Within r²SCAN, scandium tantalum oxide (ScTaO4) in Pbcn, no. 60 is found to have a B0 of 219 GPa. CuPdAsSe2 in Cmc21, no. 36 was studied in r2SCANh, where its cell volume per atom equals 19.4 Å³/atom. Within r2SCAN+rVV10, thallium zinc fluoride (Tl2Zn3F8) in C2/m, no. 12 is found to have a mass density of 6.09 g cm⁻³, an energy above the lowest-energy combination of other phases of 54 meV/atom and a cohesive energy of 3.68 eV/atom. SrVO3Cl in Pnma, no. 62 was studied in HSE06 (on a learned potential's structures, which DFT didn't relax again where its forces were small, with any size correction from that potential's own relaxations, and in HSE06's lattice), where its HSE06 diffusion barrier for interstitial copper along the most favourable path equals 0.278 eV. titanium rhodium silicide (TiRhSi) in Pnma, no. 62 was studied in r2SCAN, Reuss's bound at 300 K, where its bulk modulus in the Reuss approximation at room temperature from the r2SCAN meta-GGA equals 193.5 GPa. Within r²SCAN, CuPtSbS2(010) surface in Cmc21, no. 36 is found to have a γ_surf of 0.47 J/m^2. Within r2SCAN+rVV10, the (103) facet of lithium indium oxide (LiInO2) in I41/amd, no. 141 is found to have a γ_surf of 1.26 J/m^2. Within r2SCAN+U, from the elastic constants, lanthanum nickel oxide (La9Ni5O19) in Fmm2, no. 42 is found to have a polycrystalline longitudinal sound velocity of 5.71 km/s, a polycrystalline transverse sound velocity of 3.04 km/s and a Debye temperature θD calculated from elastic constants of 415 K. Within r²SCAN, cobalt nickel germanide (CoNi7Ge8) in P-1, no. 2 is found to have a cell volume per atom of 13.2 Å³/atom. Sb3AsTe6 in P21/m, no. 11 was studied in r2SCAN+rVV10, where its heat of formation equals -0.06 eV/atom. Within r²SCAN, Zr2BTe in P63/mmc, no. 194 is found to have a mass density of 6.86 g cm⁻³, an energy above the lowest-energy combination of other phases of 8 meV/atom, a cohesive energy of 5.90 eV/atom and a density of states at the Fermi energy of 0.53 per eV per atom. Within r²SCAN, niobium phosphide (Nb3P) in P42/n, no. 86 is found to have a heat of formation of -0.73 eV/atom. The (20-1) facet of hafnium zirconium nitride (Hf4Zr3N8) in C2/m, no. 12 was studied in r²SCAN (remark: on the HfZr2N4 side of (20−1), C next to Zr, H to N and Zr), where its activation barrier Ea for CH4(ads) dissociation calculated with the r2SCAN functional equals 1.04 eV, its r2SCAN CH4(g) dissociative chemisorption barrier equals 0.865 eV and its CH4 dissociation TS energy (r2SCAN) equals 0.87 eV. Within r2SCAN+rVV10, Ba5P2O2 in Ima2, no. 46 is found to have a net magnetic moment μ of 0.00 μ_B/atom. Within r²SCAN, the (102) surface of BaMnCuAs2 in P4/nmm is found to have an electron work function of 3.93 eV. Within r²SCAN, gadolinium tin oxide (Gd2SnO5) in Pnma, no. 62 is found to have a mass density of 7.25 g cm⁻³ and a cohesive energy of 6.20 eV/atom. Be2GeSiP4 in I-4, no. 82 was studied in r2SCANh, where its cell volume per atom equals 17.0 Å³/atom. K2TeS3 in P-3, no. 147 was studied in r2SCAN+rVV10, without spin-orbit coupling, over all directions, where its electron effective mass equals 2.56 m_0. Within r2SCAN+rVV10, sodium indium telluride (NaInTe2) in R-3m, no. 166 is found to have a net magnetic moment μ of 0.00 μ_B/atom. The (0001) facet of La2Rh3Ga intermetallic in R-3m, no. 166 was studied in the study of adsorption in HSE06+D4 (starting from r2SCAN's structures), where its ΔE_ads(CO) at the HSE06-D4 level equals -2.92 eV. Within r2SCAN+rVV10, SnC6P2H18Cl4(100) surface in P21/c, no. 14 is found to have a γ_surf of 0.11 J/m^2. Within HSE06, Cd2AuGaTe2S2 in Cm, no. 8 is found to have a theoretical Eg (direct) of 0.32 eV and a theoretical fundamental gap including spin–orbit effects of 0.29 eV. Within HSE06, Ca2Ga2GeO7 in P21, no. 4 is found to have a theoretical VBM–CBM gap of 5.00 eV. Ta3W2Os intermetallic in Cmmm, no. 65 was studied in r²SCAN, where its heat of formation equals -0.28 eV/atom. Within RPBE, the (0001) surface of Zr6CO2 in P-31m is found to have a H adsorption energy (RPBE) of -0.80 eV. The (211) facet of lanthanum platinum selenide (LaPt3Se4) in Pm-3n, no. 223 was studied in r²SCAN (remark: on (211), nearest to Pt), where its r²SCAN co-adsorption energy of adjacent CH4 fragments equals -0.18 eV. MnFe6Co5 intermetallic in Cmmm, no. 65 was studied in r²SCAN, where its net magnetic moment μ equals 2.44 μ_B/atom. RhGe7Te16 in C2, no. 5 was studied in r2SCAN+rVV10, where its heat of formation equals -0.01 eV/atom. Within r²SCAN, antifluorite Na2O is found to have a B0 of 53 GPa. When it is measured, the bulk modulus is 55.6 GPa (synchrotron powder X-ray diffraction in a diamond anvil cell). Within r²SCAN, the (0001) facet of bismuth tin telluride (Bi2Sn3Te6) in R-3m, no. 166 is found to have a γ_surf of 0.04 J/m^2. barium magnesium oxide (Ba3MgO) in Pm-3m, no. 221 was studied in r²SCAN, where its heat of formation equals -1.12 eV/atom. HfMoTc intermetallic in Cmcm, no. 63 was studied in r²SCAN, where its shear modulus of elasticity equals 111 GPa and its elastic modulus (E) equals 284 GPa.